First-principles data

compound	space group	system	experiment	theory	remark	result
CdGeAs4N2	P-6m2, hexagonal	-	-	MACE-MPA-0 (machine-learned potential)	doubtful: it relaxed to a cell whose proportions differ from the given one's by over 8%	heat of formation 0.47 eV/atom
Al2SeS	-	2D sheet, ε_biax = +2% in plane	-	MACE-MPA-0 (machine-learned potential)	without LO-TO splitting	highest Γ-point phonon frequency 413 cm⁻¹
GeSi9	R3m, rhombohedral	+3% biaxial strain parallel to (0001)	-	Tersoff (force field)	-	energy difference ΔE with respect to the unstrained lattice 22.97 meV atom⁻¹; mean in-plane stress σ∥ (positive = tensile) 5.812 GPa
InSbSTe2	-	2D sheet	-	PBE	-	lowest zone-center optical phonon frequency (negative if imaginary) 23.50 cm⁻¹
CoWP	Pnma	-1% uniaxial strain along [010]	-	PBEsol	-	average volume per atom 11.8 Å³/atom
AgO4I	I-42m, tetragonal	-1% biaxial strain parallel to (001)	-	vdW-DF-C09	-	lowest zone-center optical phonon frequency (negative if imaginary) 69.98 cm⁻¹
AlGa3O6	Cm	-	-	TPSS	doubtful	hole eff. mass (directional harmonic avg.) 3.158 m_e
GeSnF2I2	-	2D sheet	-	PBEsol	doubtful	electron affinity (EA) 4.55 eV
β-gallium nitride	-	uniaxial strain ∥ [001]: +0.8%	unstrained GaN (P63mc): volume 11.52 Å³/atom (diffraction)	revPBE+D3	-	average volume per atom 12.0 Å³/atom
Fe2OSe	Cmmm, orthorhombic	+2% biaxial strain parallel to (001)	-	PBEsol	-	average volume per atom 13.2 Å³/atom
zinc blende ZnS	-	shear strain of +2.25% between the [001] and [110] directions	unstrained ZnS (sphalerite, F-43m): band gap 3.54 eV (298 K)	HSE06	-	computed VBM–CBM gap 3.39 eV
trigonal GST	-	-2.4% biaxial strain parallel to (0001)	unstrained Ge2Sb2Te5 (hexagonal, P-3m1): a = 4.225, c = 17.239 Å; unstrained Ge2Sb2Te5 (trigonal, P-3m1): density 6.441 g/cm³ (X-ray density)	rVV10	-	unit-cell parameter a 4.244 Å; unit-cell edge length c 17.80 Å; density ρ 6.142 g/cm^3; ⟨dNN⟩ 3.013 Å; min. Te–1NN distance 3.002 Å; longest Te bond length in the first coordination shell 3.233 Å
CoCuAl2	Cmme, orthorhombic	+3% biaxial strain parallel to (001), zero out-of-plane strain	-	PBEsol	-	density of states within about 0.2 eV of the Fermi energy 0.132 states/eV per atom; energy difference ΔE with respect to the unstrained lattice 26.02 meV atom⁻¹; mean in-plane stress σ∥ (positive = tensile) 10.48 GPa
Sn2Ge3Si3	Cm, monoclinic	uniaxial strain ∥ [100]: +1.2%	-	PET-MAD-S 1.6 (machine-learned potential)	-	energy difference ΔE with respect to the unstrained lattice 1.217 meV atom⁻¹; uniaxial normal stress (compression negative) 1.307 GPa
B1 hafnium nitride	-	-2.4% biaxial strain parallel to (001)	-	TPSS	-	density of states within about 0.2 eV of the Fermi energy 0.286 states/eV per atom; mean carrier speed at the Fermi energy 11.22 10⁵ m/s
Mo2Ru2CP3	P3m1, trigonal	+0.75% biaxial strain parallel to (0001)	-	r2SCAN	-	unit-cell parameter a 3.242 Å; unit-cell edge length c 11.71 Å; density ρ 7.778 g/cm^3; ⟨dNN⟩ 2.341 Å; min. Ru–1NN distance 2.309 Å; longest Ru bond length in the first coordination shell 2.385 Å
HfSn3S8	-	2D sheet, ε_biax = +2% in plane	-	PBEsol	-	energy difference ΔE with respect to the unstrained lattice 7.716 meV atom⁻¹; average in-plane stress σ2D (+ tensile, − compressive) 1.601 N/m
PrAu2Al2	P4/nmm, tetragonal	-1.5% biaxial strain parallel to (110)	-	SevenNet-l3i5 (machine-learned potential)	-	energy difference ΔE with respect to the unstrained lattice 2.626 meV atom⁻¹; mean in-plane stress σ∥ (positive = tensile) -1.322 GPa
ZnGePSb	Pmm2	-	-	revPBE	doubtful: it includes the strain energy of another functional's geometry	heat of formation 0.03 eV/atom
TaNbCN	Amm2, orthorhombic	initial space group Amm2	-	PET-OMAD-S (machine-learned potential)	-	heat of formation -0.93 eV/atom
wurtzite cadmium telluride	P63mc, hexagonal	-	CdTe (zincblende, F-43m): bulk modulus 44.5 GPa	PBE	-	incompressibility 38 GPa
CoRh2	Fm-3m, cubic	-	-	r2SCAN	-	density of states within about 0.2 eV of the Fermi energy 0.990 states/eV per atom; mean carrier speed at the Fermi energy 3.728 10⁵ m/s; spin polarisation near the Fermi level -20.90 %; max. atomic spin moment ms 2.263 Bohr magnetons
InGa5As6	P3m1, trigonal	-	-	optB86b-vdW	doubtful: it includes the strain energy of another functional's geometry	heat of formation -0.26 eV/atom
TaMo	Pm-3m	-	-	PET-OMat-S (machine-learned potential)	-	relative energy E_rel (reference: Cmmm ordering) -84.31 meV atom⁻¹